Computed values

| Compound | Symmetry | System | Method | Remark | Result | measured |
|---|---|---|---|---|---|---|
| NaSbTe₂(112̄0) | P3m1 | 10.4 Å thick film | HSE06@PBE | doubtful: the cells may differ in a second way, such as a distortion that only some of them made, so their differences needn't come from the stated change | calculated smallest direct gap 1.139 eV | bulk NaSbTe2 (alloy, Fm-3m): band gap 0.47 eV |
| B3 beryllium telluride(110) | - | 9.9 Å thick film | HSE06@PBE | - | calculated smallest direct gap 2.932 eV | bulk BeTe (zinc blende, F-43m): smallest direct gap 4.1 eV (300 K, optical reflection) |
| Tl₂AlInSe₄ | I4̄2m | - | PBEsol | - | calculated band gap 0.38 eV | - |
| LaYNb₂O₈ | C2 | - | PBEsol | - | volume 12.8 Å³/atom | - |
| Fe2GeS2Se | Pc | (010) surface, 5.6 Å film | MACE-MPA-0 (machine-learned potential) | - | surface energy 0.92 J/m2 | - |
| TiBrCl | P4/nmm | - | PBE | - | lowest optical phonon at the zone centre (negative if imaginary) -27.05 cm⁻¹ | - |
| monoclinic zirconium oxide(001) | P2₁/c | 7.8 Å thick film | PBE | - | electron affinity 3.21 eV | ZrO2 (phase not stated): electron affinity 2.5 eV |
| Ta2O5 | Cmmm | As substituting for O (site 3 of 3), 1 in 20 | PBE | - | net spin moment of the cell 1 μB; largest spin moment on one atom 0.365 μB | - |
| Sn₄Ge₃(001) | C2/m | 12.3 Å thick film | PBE | - | mean distance to the nearest neighbour 2.874 Å; distance between the film's outermost nuclei 9.998 Å; shortest distance between two atoms 2.783 Å | - |
| Ag₂BrCl | P4/mmm | - | LDA | - | calculated band gap 0.20 eV | - |
| Sn₃Si₃N₈ | P6̄ | point defect C_N (next to 3 Si), 1/16 substitution | r2SCAN | - | lattice constant a 8.285 Å; lattice constant c 3.144 Å; mean distance from the doped site to its 3 nearest neighbours 1.835 Å; change in volume per atom 1.655 % | - |
| TiTaRu₂ | P4/mmm | - | PBEsol | - | volume 14.8 Å³/atom | - |